DFT results

Calculations on Ni2C in I4/mcm with DFT-PBE yield a volume of 8.9 Å³ per atom. Calculations on BaHg in Pm-3m with DFT (LDA) yield a volume of 32.6 Å³ per atom. With BLYP, we obtain for ThCr2Si2-type BaZn2P2 a volume of 23.0 Å³ per atom. Experiment gives it a volume of 21.37 Å³/atom (diffraction). Calculations on antifluorite Li2Se in Fm-3m (-1.6% uniaxial strain along [001]) with DFT-PBE yield a volume of 18.0 Å³ per atom. In experiments on unstrained Li2Se (Fm-3m), the volume is 18.05 Å³/atom (diffraction). Calculations on rhombohedral Sb in R-3m (-2% biaxial strain in the (10-10) plane) with DFT-PBE yield a volume of 31.7 Å³ per atom. Experimentally, unstrained Sb (R-3m) has a volume of 30.21 Å³/atom (299 K, diffraction). With PET-OMAD-S (machine-learned potential), we obtain for In3GaP4 in P-4m2 a volume of 24.0 Å³ per atom. With DFT-PBEsol, we obtain for alpha-B in R-3m (at 10 GPa) a volume of 6.8 Å³ per atom. Measurements on B (R-3m) at ambient pressure find a volume of 7.32 Å³/atom (diffraction). Calculations on Nb3Au in Pm-3n with DFT (r2SCAN) yield a volume of 17.7 Å³ per atom. Experiment gives it a volume of 17.66 Å³/atom (diffraction). With DFT-PBE, we obtain for LiF in Fm-3m (at 20 GPa) a volume of 6.9 Å³ per atom. Measurements on LiF (Fm-3m) at ambient pressure find a volume of 8.17 Å³/atom (diffraction). Calculations on Cs2AgBiCl6 double perovskite in Fm-3m with DFT (LDA) yield a volume of 28.8 Å³ per atom. When Cs2AgBiCl6 (Fm-3m) is measured, the volume is 31.43 Å³/atom (293 K, diffraction). Calculations on ZrTiGe in R3m with DFT-PBEsol yield a volume of 19.6 Å³ per atom. Calculations on purple plague (gold dialuminide) in Fm-3m (at 5 GPa) with EAM (force field) yield a volume of 18.6 Å³ per atom. In the lab, AuAl2 (Fm-3m) at ambient pressure shows a volume of 18.00 Å³/atom (diffraction). With PET-MAD-S 1.6+D3(BJ) (machine-learned potential), we obtain for InAlN2 in P3m1 a volume of 12.8 Å³ per atom. Calculations on KMgCl3 in Pm-3m with vdW-DF-cx yield a volume of 25.0 Å³ per atom. With DFT (r2SCAN), we obtain for NiCuAl2 in P4/mmm a volume of 12.3 Å³ per atom. With DFT (r2SCAN), we obtain for rock salt tantalum(IV) carbide in Fm-3m a volume of 11.1 Å³ per atom. As measured, it has a volume of 11.04 Å³/atom (diffraction).